Relaxed structures from a DFT study of interstitial Ru in PbZrO3 (Pbam)

They can include metastable forms and reference structures, such as a clean host or a free molecule. Learned potentials proposed many of the starting structures, and made any amorphous part.

A periodic cell (48 O, 16 Pb and 16 Zr atoms), relaxed in HSE06 with forces of up to 0.10 eV/Å left:
80
Lattice="-5.9157 0 8.2202 5.9157 0 8.2202 0 11.8259 0" pbc="T T T"
O 0.179 2.837 1.833
O -0.205 9.006 1.851
Zr 1.416 4.446 2.058
Zr -1.414 7.355 2.062
O 0.014 5.923 2.212
O -0.006 0.008 2.412
Pb 1.102 1.48 4.147
O -1.334 1.815 4.117
O 1.633 4.108 4.113
Pb -1.856 4.4 4.105
Pb 1.824 7.345 4.08
O -1.638 7.729 4.114
O 1.313 10.024 4.117
Pb -1.116 10.323 4.099
O -2.969 5.926 5.827
O 2.931 5.94 5.813
O -0.015 11.824 5.831
O -2.971 0.004 6.043
O 2.917 0.03 6.043
O -0.011 5.906 6.031
Zr -1.562 1.445 6.163
Zr 4.363 1.436 6.16
Zr 1.405 4.456 6.168
Zr -1.419 7.364 6.162
Zr -4.388 10.372 6.162
Zr 1.539 10.36 6.162
O 3.165 3.114 6.348
O 0.193 2.816 6.37
O -2.772 3.092 6.384
O -3.139 8.757 6.395
O 2.795 8.77 6.429
O -0.181 8.992 6.394
O -1.194 1.214 8.222
O 4.699 1.221 8.226
Pb -4.779 1.564 8.198
Pb 1.153 1.555 8.217
Pb -1.803 4.336 8.212
Pb 4.131 4.318 8.219
O -4.142 4.724 8.225
O 1.769 4.695 8.22
O -1.763 7.12 8.227
O 4.151 7.105 8.228
Pb -4.122 7.497 8.21
Pb 1.806 7.484 8.215
Pb -1.182 10.249 8.208
Pb 4.74 10.239 8.22
O -4.732 10.62 8.23
O 1.174 10.633 8.227
O 0.185 2.826 10.072
O -2.771 3.093 10.064
O 3.152 3.099 10.088
O -3.154 8.745 10.062
O 2.761 8.744 10.055
O -0.222 9.03 10.1
Zr -1.552 1.458 10.279
Zr 4.365 1.453 10.282
Zr 1.406 4.453 10.278
Zr -1.42 7.354 10.282
Zr -4.375 10.373 10.281
Zr 1.541 10.372 10.273
O 2.946 0.006 10.417
O 0.01 5.925 10.405
O -2.953 11.819 10.415
O 0.002 0.017 10.619
O -2.968 5.933 10.642
O 2.95 5.924 10.63
Pb 1.106 1.469 12.316
O -1.328 1.817 12.334
O 1.627 4.114 12.336
Pb 1.846 7.383 12.327
O -1.628 7.744 12.335
O 1.306 10.029 12.333
Pb -1.124 10.281 12.252
Pb -1.847 4.386 12.369
O 0 0.021 14.07
O -0.02 5.906 14.255
Zr 1.403 4.463 14.386
Zr -1.422 7.371 14.378
O 0.173 2.846 14.62
O -0.18 8.991 14.619

A periodic cell (48 O, 16 Pb and 16 Zr atoms), relaxed in DD-RSH-CAM with forces of up to 0.10 eV/Å left:
80
Lattice="-5.9157 0 8.2202 5.9157 0 8.2202 0 11.8259 0" pbc="T T T"
O -0.012 11.821 1.768
Zr 1.415 4.493 2.04
Zr -1.394 7.354 2.027
O -0.03 5.889 2.123
O -0.21 8.988 2.116
O 0.184 2.853 2.157
Pb -1.851 4.375 3.967
O -1.248 1.46 4.116
Pb 1.131 1.838 4.076
O 1.66 4.175 4.121
O -1.655 7.647 4.116
Pb -1.144 9.988 4.123
O 1.223 10.338 4.121
Pb 1.862 7.423 4.193
O 2.957 5.919 5.824
O -2.963 5.91 5.914
Zr -1.536 1.428 6.147
Zr 4.357 1.435 6.141
O 0.189 2.839 6.119
O 0.038 5.944 6.114
O -0.23 9.005 6.145
Zr -4.358 10.382 6.139
Zr 1.54 10.415 6.148
O 3.181 3.102 6.199
Zr 1.397 4.47 6.193
Zr -1.432 7.306 6.18
O 2.709 8.711 6.189
O -3.156 8.763 6.235
O 2.99 11.794 6.249
O -2.973 0.01 6.264
O -2.767 3.057 6.251
O -0.007 11.81 6.504
Pb -4.809 1.516 8.081
Pb 4.84 10.343 8.14
O -1.304 1.742 8.236
O 4.597 1.761 8.225
Pb -1.832 4.076 8.201
Pb 4.122 4.091 8.223
O -4.203 4.423 8.229
O 1.748 4.447 8.229
O -1.724 7.403 8.23
O 4.161 7.386 8.222
Pb -4.093 7.741 8.23
Pb 1.791 7.725 8.19
O -4.619 10.079 8.225
O 1.313 10.066 8.224
Pb -1.097 10.273 8.173
Pb 1.069 1.47 8.303
O 0.009 0.011 9.95
O 2.931 0.016 10.194
O -3.172 8.738 10.231
O -2.956 11.809 10.239
Zr -1.573 1.414 10.302
Zr 4.39 1.393 10.286
O 0.228 2.816 10.307
O -2.756 3.075 10.252
O 3.196 3.12 10.268
Zr 1.394 4.491 10.251
Zr -1.433 7.34 10.266
O 2.717 8.709 10.282
O -0.221 9.01 10.331
Zr -4.386 10.4 10.296
Zr 1.532 10.402 10.294
O 0.021 5.944 10.368
O -2.948 5.905 10.6
O 2.954 5.912 10.635
Pb 1.871 7.406 12.217
O -1.212 1.465 12.337
Pb 1.154 1.819 12.323
O 1.649 4.166 12.334
Pb -1.891 4.434 12.346
O -1.652 7.666 12.343
Pb -1.161 10.005 12.31
O 1.215 10.368 12.335
O -0.019 5.892 14.332
O 0.233 2.794 14.371
Zr 1.437 4.506 14.395
Zr -1.402 7.326 14.411
O -0.241 9.023 14.371
O 0.003 0.008 14.754

A periodic cell (48 O, 16 Pb, 1 Ru and 16 Zr atoms, charge -4), relaxed in r2SCAN with forces of up to 0.48 eV/Å left:
81
Lattice="-5.9157 0 8.2202 5.9157 0 8.2202 0 11.8259 0" pbc="T T T"
O 0.104 2.916 1.848
O -0.289 9.039 1.83
Zr 1.434 4.464 2.021
Zr -1.443 7.387 2.004
Zr -1.529 1.476 2.138
O 0.053 5.991 2.24
O -0.016 0.001 2.272
Zr 1.538 10.389 2.311
Pb -1.417 10.27 4.003
O -2.243 1.608 4.093
Pb 0.899 1.707 4.108
O 1.647 4.152 4.12
Pb 1.752 7.315 4.083
O -1.687 7.819 4.126
O 0.916 9.568 4.122
Pb -1.832 4.453 4.167
O -2.99 5.928 5.687
O 2.994 5.897 5.828
Zr 1.566 10.386 5.918
O -0.042 5.885 6.001
O -0.126 11.688 6.011
Zr -1.484 1.492 6.063
O 2.9 0.114 6.25
Zr 4.434 1.486 6.163
Zr 1.442 4.485 6.215
Zr -1.461 7.383 6.188
Zr -4.364 10.401 6.198
O -3.041 0.142 6.345
O 2.795 8.729 6.316
O -2.697 3.195 6.391
O 3.218 3.167 6.423
O 0.214 2.873 6.479
O -3.061 8.789 6.522
O -0.125 8.856 6.5
Pb 1.58 7.75 8.14
Pb -1.109 10.423 8.05
O 4.744 1.219 8.242
O -1.226 1.318 8.181
Pb -1.692 4.293 8.234
Pb 4.182 4.347 8.229
O -4.189 4.819 8.203
O 1.784 4.82 8.234
O -1.824 6.998 8.216
O 4.235 7.088 8.211
O 1.32 10.479 8.167
Pb -4.631 1.327 8.262
Pb 1.196 1.421 8.273
Pb -4.217 7.623 8.275
Pb 4.705 10.483 8.331
O -4.69 10.589 8.299
O 3.096 3.067 9.938
O -0.125 8.88 9.857
O 0.141 2.932 9.997
O -2.81 3.101 9.96
O -3.199 8.678 10.125
O 2.716 8.658 10.079
O 3.08 11.68 10.145
Zr -1.435 7.358 10.242
O -2.911 11.824 10.192
O 0.119 0.107 10.344
Zr -1.509 1.507 10.28
Zr 1.433 4.464 10.256
Zr 1.482 10.373 10.309
O 0.04 5.943 10.465
O -2.909 5.852 10.608
O 2.999 5.882 10.737
Pb 1.793 7.469 12.25
Ru -2.893 0.2 12.333
O -1.255 1.884 12.329
O 1.657 4.004 12.321
O -1.624 7.706 12.302
Pb -1.015 10.184 12.286
Pb 1.314 1.549 12.427
Pb -1.806 4.472 12.388
O 2.035 10.185 12.38
O -0.046 5.859 14.175
O 0.026 11.802 14.193
Zr 1.419 4.474 14.413
Zr -1.425 7.409 14.392
O -0.057 8.927 14.518
O 0.274 2.798 14.594

A periodic cell (48 O, 16 Pb, 1 Ru and 16 Zr atoms, charge -4), relaxed in r2SCAN with forces of up to 0.23 eV/Å left:
81
Lattice="-5.9157 0 8.2202 5.9157 0 8.2202 0 11.8259 0" pbc="T T T"
O 0.14 2.897 1.806
O -0.292 9.031 1.862
Zr 1.434 4.495 2.034
O -0.008 11.813 2.138
Zr -1.54 1.479 2.163
O 0.02 5.968 2.258
Zr 1.553 10.388 2.314
Pb -1.426 10.216 4.032
O -2.271 1.694 4.109
Pb 0.94 1.671 4.088
O 1.63 4.137 4.115
Pb -1.837 4.472 4.14
Pb 1.757 7.342 4.127
O -1.688 7.828 4.132
O 0.897 9.599 4.13
O -2.962 5.902 5.691
O 3.01 5.881 5.795
Zr 1.579 10.395 5.931
O -0.01 5.92 5.985
Zr -1.493 1.498 6.054
O -0.044 11.755 6.127
Zr 4.424 1.49 6.16
Zr 1.44 4.485 6.201
Zr -1.465 7.379 6.203
Zr -4.356 10.421 6.208
O -2.908 0.015 6.292
O 2.953 0.074 6.253
O 2.753 8.684 6.253
O 0.184 2.893 6.418
O -2.743 3.164 6.408
O 3.202 3.159 6.413
O -3.103 8.735 6.47
O -0.163 8.898 6.483
Pb -1.12 10.456 8.06
O 4.699 1.303 8.248
O -1.259 1.413 8.177
Pb 1.176 1.399 8.244
Pb -1.709 4.245 8.218
Pb 4.174 4.311 8.225
O -4.197 4.799 8.21
O 1.771 4.795 8.227
O -1.823 7.013 8.217
O 4.239 7.117 8.208
Pb 1.562 7.806 8.155
O 1.384 10.377 8.171
Pb -4.719 1.469 8.289
Pb -4.251 7.735 8.282
O -4.626 10.391 8.299
Pb 4.757 10.496 8.355
O -0.122 8.86 9.875
O 0.176 2.896 10.03
O -2.808 3.102 9.973
O 3.123 3.094 9.967
O 2.713 8.648 10.105
O 0.098 0.082 10.224
Zr 1.429 4.473 10.248
Zr -1.445 7.348 10.236
Zr 4.454 7.384 10.224
O -3.191 8.676 10.158
O 3.052 11.718 10.21
O -2.888 11.803 10.205
Zr -1.518 1.506 10.274
Zr 1.477 10.368 10.311
O 0.018 5.922 10.46
O -2.913 5.846 10.635
O 2.992 5.877 10.737
Ru -2.861 0.171 12.344
O -1.221 1.842 12.324
O 1.637 3.997 12.324
Pb 1.795 7.493 12.278
O -1.597 7.71 12.296
Pb -1.012 10.14 12.286
Pb 1.29 1.61 12.384
Pb -1.807 4.481 12.375
O 2.037 10.12 12.377
O -0.033 5.888 14.171
O 0.069 0.014 14.285
Zr 1.424 4.498 14.414
Zr -1.432 7.41 14.393
O -0.097 8.954 14.473
O 0.247 2.834 14.614

A periodic cell (48 O, 16 Pb, 1 Ru and 16 Zr atoms, charge -1, atomic moments summing to 0.9 μB), relaxed in r2SCAN with forces of up to 0.12 eV/Å left:
81
Lattice="-5.9157 0 8.2202 5.9157 0 8.2202 0 11.8259 0" pbc="T T T"
O -0.041 8.816 1.706
O 0.217 2.753 1.902
Zr 1.422 4.467 2.006
Zr -1.423 7.376 2.033
O -0.12 5.787 2.192
O -0.218 11.601 2.185
O -1.492 1.517 4.097
Pb 1.01 1.847 4.097
O 1.612 4.17 4.095
Pb -1.832 4.49 4.086
Pb 1.818 7.306 4.104
O -1.65 7.76 4.095
O 1.306 10.025 4.094
Pb -1.273 10.513 4.102
Ru 2.769 11.739 4.096
O -3.033 5.949 5.721
O 2.843 5.978 5.856
O -0.107 5.8 6
O -0.207 11.613 6.007
Zr -4.386 10.34 6.141
O 2.877 0.061 6.222
Zr -1.556 1.462 6.205
Zr 1.421 4.463 6.187
Zr -1.424 7.375 6.159
Zr 1.513 10.32 6.165
O -3.048 0.075 6.253
O 0.209 2.759 6.285
O 3.197 3.135 6.282
O -2.74 3.123 6.361
O 2.856 8.77 6.446
O -3.024 8.795 6.505
O -0.05 8.828 6.483
Pb -1.218 10.383 8.086
O 4.744 1.194 8.165
Pb -4.649 1.432 8.189
Pb 1.27 1.421 8.22
Pb -1.719 4.38 8.24
Pb 4.203 4.378 8.167
O -4.136 4.705 8.197
O 1.778 4.701 8.217
O -1.756 6.933 8.201
O 4.156 6.933 8.21
Pb -4.172 7.496 8.233
Pb 1.747 7.492 8.178
O -4.745 10.673 8.187
O 1.175 10.672 8.223
O -1.169 1.2 8.254
Pb 4.703 10.386 8.324
O 2.895 8.797 9.909
O 0.267 2.738 10.039
O -3.051 8.78 9.957
O -0.028 8.837 10.028
O -2.712 3.14 10.131
O 3.188 3.134 10.062
O -3.044 0.065 10.19
O 2.848 0.093 10.162
Zr 4.36 1.46 10.21
Zr -1.414 7.361 10.234
Zr -4.403 10.317 10.244
Zr -1.504 1.458 10.324
Zr 1.412 4.412 10.262
Zr 1.53 10.336 10.269
O -0.115 5.766 10.402
O -3.082 5.988 10.555
O -0.019 11.755 10.636
O 2.878 5.951 10.694
Pb 1.24 1.476 12.298
O -1.093 2.012 12.317
O 1.612 4.03 12.316
Pb -1.761 4.422 12.315
Pb 1.827 7.397 12.32
O -1.702 7.612 12.316
O 1.857 10.124 12.316
Pb -1.054 10.202 12.32
O -0.014 11.762 14.002
O -0.111 5.772 14.229
Zr -1.5 1.46 14.311
Zr 1.412 4.411 14.369
Zr -1.412 7.36 14.397
O 0.248 2.757 14.612
O -0.028 8.836 14.608
